First-principles data

| Crystal | Space group | Theory | Remark | Formation energy [eV/atom] | expt. |
|---|---|---|---|---|---|
| BaSi | #63 | PET-OMAD-S (machine-learned potential) | - | -0.46 | formation enthalpy -100.2 kJ/mol (powder, Knudsen effusion vapour pressures) |
| InB3P4 | P-4m2 | rSCAN | doubtful: it includes the strain energy of another functional's geometry | -0.18 | - |
| NbRuPtTi | P4mm | DFT-PBEsol | - | -0.60 | - |
| HfTaC2 | P4/nmm | DFT-PBE | - | -0.83 | - |
| CaZn$_{2}$P$_{2}$ | #164 | PET-MAD-S 1.6 (machine-learned potential) | - | -0.86 | - |
| YScN$_{2}$ | #156 | MACE-MPA-0 (machine-learned potential) | doubtful | -1.68 | - |
| InGaAsP$_{3}$ | #156 | PET-OMAD-S (machine-learned potential) | - | -0.04 | - |
| AlGa$_{3}$P$_{4}$ | #121 | DFT-PBEsol | - | -0.45 | - |
| Al$_{2}$SeS | #160 | PBEsol+D3(BJ) | - | -0.74 | - |
| zinc-blende AlAs | #216 | DFT-PBE | - | -0.50 | formation enthalpy -116.3 kJ/mol (298.15 K) |
| TiSe2 | I41/amd | DFT-r2SCAN | - | -1.10 | - |
| antiperovskite Sr3PbO | Pm-3m | DFT-PBE | - | -1.45 | - |
| HfAu$_{2}$Sn | #225 | DFT-r2SCAN | - | -0.26 | - |
| BaPb2P2 | P-3m1 | DFT-PBEsol | - | -0.34 | - |
| cubic ZnTe | - | optB86b-vdW | - | -0.41 | formation enthalpy -119 kJ/mol (at 298 K) |
| NaNS3 | R-3c | DFT-r2SCAN | doubtful: it includes the strain energy of another functional's geometry | 0.04 | - |